Crystal  Space group  Case  Theory  Remark  Result
zinc-blende InSb  F4̄3m  antisite Sb on the In sublattice  r2SCAN+rVV10 with HSE06 band edges  further charges may be stable  (2+/+) level relative to the valence band maximum 0.15 eV; (2+/+) level's depth below the conduction band minimum 0.21 eV
zinc-blende SiGe  -  complex of As substituting for Si and As substituting for Si, chemically ordered alloy  HSE  As_Si–As_Si(+2) can rearrange into a lower defect; As_Si–As_Si can rearrange into a lower defect  binding energy (As_Si⁺ + As_Si⁺ ⇌ (As_Si-As_Si)²⁺, positive means attraction) -0.28 eV
MgZnTe₂  P4̄m2  Mg vacancy defect  r2SCAN+rVV10 with HSE06 band edges  further charges may be stable  N_unpaired (q = 0) 0.00; N_unpaired (q = -1) 1; N_unpaired (q = -2) 0.00
GaOF  Pmmn  -  r2SCAN+rVV10  -  exfoliation energy per unit area 24.9 meV Å⁻²; E_exfol/atom 47 meV/atom; IE (monolayer) 8.52 eV; electron affinity (EA) of a single layer 4.11 eV; layer thickness d (between outermost atomic centres) 4.21 Å
C10H6N2O4  P-1  O vacancy, site 2i at 0.29 0.43 0.92  r2SCAN+rVV10 with HSE06 band edges  Its formation energy is below zero at every Fermi level, so either the crystal takes up this defect in bulk, or a competing phase that would limit it isn't listed  E_ZPL (electron capture, initial charge +1) 2.38 eV; lattice relaxation energy for electron capture by the +1 charge state 0.64 eV; average phonon energy for electron capture in charge state +1 120 meV; classical CC-diagram barrier to nonradiative electron trapping by a defect of charge +1 1.18 eV; photoluminescence peak energy for radiative recombination of a conduction-band electron with the defect in charge state +1 1.74 eV; full width at half maximum of the emission band at 300 K for electron capture at charge +1 0.66 eV
(001)-oriented AgCrF₄ surface  P2₁/c  outermost layer F, subsurface F and AgCr, from the bulk band edges  HSE  -  E_vac − E_CBM 3.88 eV
Mo5B2P  I4/mcm  (110) surface, ending in half a plane of Mo over B  r²SCAN  -  workfunction 4.25 eV
wolframite-type MgMoO₄  -  native Mg interstitial  r2SCAN with HSE06 band edges  further charges may be stable  (2+/+) level relative to the valence band maximum 2.78 eV; (2+/+) level's depth below the conduction band minimum 1.16 eV
B₀.₆₂₅Ga₀.₃₇₅N  P6₃/mmc  random solid solution  r2SCAN+rVV10  The cell didn't keep the structure that is given, since its atoms moved up to 1.1 Å from their sites, so its values are those of a distorted form  atomic volume 10.2 Å^3/atom
WO₂  P4₂/mnm  -  r2SCAN+U  One compound that might be among its lowest competing phases, W8O21 (from the Materials Project, space group Pbam, with 116 atoms in its primitive cell), went uncalculated, so the energy above the hull may be too low  energy above the hull (EAH) 0.0 meV/atom
InSiSe₃  P3̄1m  Se vacancy defect  DD-RSH-CAM  -  (2+/+) level relative to the valence band maximum 0.61 eV; (2+/+) level's depth below the conduction band minimum 1.30 eV; (+/0) level relative to the valence band maximum 0.91 eV; (+/0) level's depth below the conduction band minimum 1.00 eV
GaAlSb₂  P4̄m2  interstitial H  r2SCAN+rVV10 with HSE06 band edges  -  zero-phonon energy for hole capture at a centre of charge 0 0.76 eV; Franck-Condon shift d_FC for capture of a hole by a center of charge 0 0.27 eV; average phonon energy for hole capture in charge state 0 149 meV; classical barrier for nonradiative hole capture in charge state 0 0.22 eV; E_em (radiative h⁺ capture, initial charge 0) 0.48 eV; emission bandwidth at 300 K for hole capture by a center of charge 0 0.47 eV